Computed values

Crystal & Symmetry & System & Theory & Remark & Result & measured \\
\hline
LiBa4Nb3O12 & R3m & - & DFT-r2SCAN & - & E$_f$ -3.11 eV/atom & - \\
Sr$_3$SnI$_8$ & R-3m, rhombohedral & - & DFT-HSE06 & - & calculated direct gap E$_g$^dir 2.80 eV & - \\
K$_2$SnCl$_2$F$_4$ & I4/mmm, tetragonal & - & DFT-r2SCAN & - & frequency of the highest optical mode at q = 0 neglecting LO–TO splitting 535 cm^-1; position of the strongest Raman peak between 120 and 400 cm⁻¹ 272 cm^-1; scattering efficiency S of the strongest band at Raman shifts from 120 to 400 cm⁻¹ 53.0 10⁻⁹ per cm and steradian; combined scattering efficiency of all Raman peaks from 120 to 400 cm⁻¹ (longitudinal optical phonons omitted) 72.1 10⁻⁹ per cm and steradian; fraction of the full spectrum's integrated Raman intensity due to the strongest line from 120 to 400 cm⁻¹ 32 % & - \\
LaB2O4Cl & P-1 & - & r²SCAN, of the electrons alone, at long wavelengths & - & refractive index 1.805; optical anisotropy Δn 0.055 & - \\
Ta$_3$GaB$_4$ & P-6m2, hexagonal & - & linear response in r²SCAN & - & electron-phonon coupling constant λ (r2SCAN) 0.44 & - \\
CHAsO & Pmn21 & - & DFT-r2SCAN & - & E$_f$ -0.09 eV/atom & - \\
full-Heusler Ba$_2$AuSb & - & - & DD-r²SCANH with spin-orbit coupling & - & calculated band gap 1.07 eV & - \\
SrOsSi$_3$ & I4mm, tetragonal & - & DFT-r2SCAN & - & E$_f$ -0.39 eV/atom & - \\
Nb3RuAs8 & Cm & - & DFT-r2SCAN & - & average volume per atom 17.8 A^3/atom & - \\
fluorite-type PdH$_2$ & - & - & DFT-r2SCAN & - & E$_f$ 0.05 eV/atom & - \\
beta-Sb$_2$O$_3$ & - & - & DFT-HSE06 & without LO-TO splitting & highest-frequency Γ mode without LO–TO splitting 745 cm^-1 & highest zone-centre phonon 683 cm⁻¹ (by Raman scattering) \\
CsW$_4$S$_8$ & P-1, triclinic & - & r²SCAN+rVV10 & - & spin polarization of the current (negative for minority spin) 0.0 %; rms Fermi velocity 4.46 10⁵ m/s; smallest unscreened plasma frequency for any polarisation direction 0.15 eV; bulk resistivity times mean free path, ρ$_{0λ}$ 93.1 10⁻¹⁶ Ω m²; (ρλ)_min (best transport axis) 32.1 10⁻¹⁶ Ω m²; ω$_p$,max 2.65 eV & - \\
CsNbO$_3$ & P2$_1$/c, monoclinic & - & DFT-r2SCAN & - & total magnetic moment per atom 0.00 μ_B/atom & - \\
Cu$_2$Al$_2$Se$_3$S & C2, monoclinic & - & DFT-HSE06 & - & E$_f$ -0.85 eV/atom & - \\
rhombohedral graphitic C$_3$N$_4$ & R3m, rhombohedral & - & r²SCAN+rVV10 & - & E$_f$ 0.30 eV/atom & - \\
Na$_2$BiSbS$_4$ & P2/m, monoclinic & - & DFT-r2SCAN & - & E$_f$ -0.81 eV/atom & - \\
MoSe2 & R3m & - & HSE06+D3 & - & calculated direct gap E$_g$^dir 2.11 eV; D$_{calc}$ 7.47 g/cm3 & MoSe2 (2H, P63/mmc): density 6.9 g/cm³; MoSe2 (P63/mmc): smallest direct gap 1.57 eV (300 K, A exciton transition energy, exciton binding not added) \\
MgZnB$_2$O$_5$ & P-1, triclinic & - & DFT-r2SCAN & - & average volume per atom 9.5 A^3/atom & - \\
Ra$_3$BaPt$_2$ & R3m, rhombohedral & wavelength: 633, thickness: 10 & r²SCAN, from the optical spectrum & - & free-carrier plasma energy 2.55 eV & - \\
ThHSe & P4/nmm, tetragonal & - & r²SCAN+rVV10 & - & D$_{calc}$ 9.56 g/cm3; energy above the convex hull of competing phases 61 meV atom⁻¹; atomization energy per atom 5.13 eV/atom; density of states at the Fermi level 0.49 per eV per atom & - \\
PI$_3$ & P6$_3$cm, hexagonal & - & rev-vdW-DF2 & - & D$_{calc}$ 4.46 g/cm3 & PI3 (hexagonal, P63): density 4.18 g/cm³ (X-ray density) \\
Ru$_2$OsBe & P4/mmm, tetragonal & - & DFT-r2SCAN & - & average volume per atom 12.2 A^3/atom & - \\
Na$_2$WO$_4$ & Fddd, orthorhombic & - & DFT-r2SCAN & - & average volume per atom 15.1 A^3/atom & Na2WO4 (Fd-3m): volume 13.59 Å³/atom (298 K, diffraction) \\
Zn$_2$P$_2$S$_6$ & C2/m, monoclinic & - & r²SCAN+rVV10 & - & D$_{calc}$ 3.23 g/cm3; energy above the convex hull of competing phases -3 meV atom⁻¹; atomization energy per atom 3.42 eV/atom & density 3.24 g/cm³ (monoclinic, calculated from X-ray cell) \\